Calculated properties

* TiTaO4 (space group #109): r2SCAN+U pressure shift rate of the highest-frequency vibrational mode 4.5 cm-1/GPa, −∂ln ν/∂ln V for the topmost phonon mode 1.21, minimum mode Grüneisen parameter γ_min (ω ≥ 50 cm-1) -6.0, bulk modulus (K) 225 GPa
* B2 W0.5Mo0.5: DFT-r2SCAN pressure shift rate of the highest-frequency vibrational mode 1.5 cm-1/GPa, −∂ln ν/∂ln V for the topmost phonon mode 2.36, minimum mode Grüneisen parameter γ_min (ω ≥ 50 cm-1) 2.36, bulk modulus (K) 299 GPa
* huanzalaite (MgWO4): DFT-r2SCAN pressure shift rate of the highest-frequency vibrational mode 4.1 cm-1/GPa, −∂ln ν/∂ln V for the topmost phonon mode 0.66, minimum mode Grüneisen parameter γ_min (ω ≥ 50 cm-1) -0.45, bulk modulus (K) 149 GPa; vs experiment: bulk modulus 144 GPa (single crystal, high-pressure single-crystal diffraction of Macavei and Schulz)
* Ti7WN8 (space group #225): DFT-r2SCAN (remark: In frozen waves, with the same functional and other k-points, the mode nearest to the one at 18i cm⁻¹ lies at 48i, so that frequency is doubtful) pressure shift rate of the highest-frequency vibrational mode 3.5 cm-1/GPa, −∂ln ν/∂ln V for the topmost phonon mode 1.77, minimum mode Grüneisen parameter γ_min (ω ≥ 50 cm-1) 1.33, bulk modulus (K) 307 GPa
* columbite CaNb2O6: DFT-r2SCAN pressure shift rate of the highest-frequency vibrational mode 4.0 cm-1/GPa, −∂ln ν/∂ln V for the topmost phonon mode 0.44, bulk modulus (K) 100 GPa
* Zr2CS MAX phase (space group P63/mmc): DFT-r2SCAN pressure shift rate of the highest-frequency vibrational mode 4.6 cm-1/GPa, −∂ln ν/∂ln V for the topmost phonon mode 1.41, minimum mode Grüneisen parameter γ_min (ω ≥ 50 cm-1) 0.87, bulk modulus (K) 173 GPa; vs experiment: bulk modulus 186 GPa (powder, 295 K, synchrotron XRD in a diamond anvil cell to 46 GPa)
* Ta8W (space group #139): DFT-r2SCAN pressure shift rate of the highest-frequency vibrational mode 1.3 cm-1/GPa, −∂ln ν/∂ln V for the topmost phonon mode 1.70, minimum mode Grüneisen parameter γ_min (ω ≥ 50 cm-1) 0.9, bulk modulus (K) 210 GPa
* Y3Zn11 (space group #71): DFT-r2SCAN pressure shift rate of the highest-frequency vibrational mode 4.6 cm-1/GPa, −∂ln ν/∂ln V for the topmost phonon mode 1.73, minimum mode Grüneisen parameter γ_min (ω ≥ 50 cm-1) 1.4, bulk modulus (K) 84 GPa
* LaBiCu2O2S2 (space group P4mm): DFT-r2SCAN pressure shift rate of the highest-frequency vibrational mode 4.0 cm-1/GPa, −∂ln ν/∂ln V for the topmost phonon mode 0.75, minimum mode Grüneisen parameter γ_min (ω ≥ 50 cm-1) 0.75, bulk modulus (K) 87 GPa
* Y2Cu2In (space group #127): DFT-r2SCAN pressure shift rate of the highest-frequency vibrational mode 4.0 cm-1/GPa, −∂ln ν/∂ln V for the topmost phonon mode 1.58, minimum mode Grüneisen parameter γ_min (ω ≥ 50 cm-1) 0.8, bulk modulus (K) 77 GPa
* Ca3Cu2Zn2P4 (space group #164): DFT-r2SCAN pressure shift rate of the highest-frequency vibrational mode 5.0 cm-1/GPa, −∂ln ν/∂ln V for the topmost phonon mode 1.17, minimum mode Grüneisen parameter γ_min (ω ≥ 50 cm-1) 0.34, bulk modulus (K) 76 GPa
* cubic Laves phase ZrCo2: DFT-r2SCAN pressure shift rate of the highest-frequency vibrational mode 4.0 cm-1/GPa, −∂ln ν/∂ln V for the topmost phonon mode 2.03, minimum mode Grüneisen parameter γ_min (ω ≥ 50 cm-1) 0.9, bulk modulus (K) 166 GPa; vs experiment: bulk modulus 153 GPa
* Ag6VF12 (space group #148): DFT-r2SCAN pressure shift rate of the highest-frequency vibrational mode -3.0 cm-1/GPa, −∂ln ν/∂ln V for the topmost phonon mode -0.24, minimum mode Grüneisen parameter γ_min (ω ≥ 50 cm-1) -3.33, bulk modulus (K) 47 GPa
* D1a MoNi4: DFT-r2SCAN pressure shift rate of the highest-frequency vibrational mode 2.5 cm-1/GPa, −∂ln ν/∂ln V for the topmost phonon mode 2.42, minimum mode Grüneisen parameter γ_min (ω ≥ 50 cm-1) 1.54, bulk modulus (K) 248 GPa
* FeGe2 (space group I4/mcm): DFT-r2SCAN pressure shift rate of the highest-frequency vibrational mode 4.7 cm-1/GPa, −∂ln ν/∂ln V for the topmost phonon mode 1.83, minimum mode Grüneisen parameter γ_min (ω ≥ 50 cm-1) 1.02, bulk modulus (K) 116 GPa
* RbVF4·2H2O (space group #15): r2SCAN+U pressure shift rate of the highest-frequency vibrational mode -11.9 cm-1/GPa, −∂ln ν/∂ln V for the topmost phonon mode -0.08, minimum mode Grüneisen parameter γ_min (ω ≥ 50 cm-1) -0.23, bulk modulus (K) 23 GPa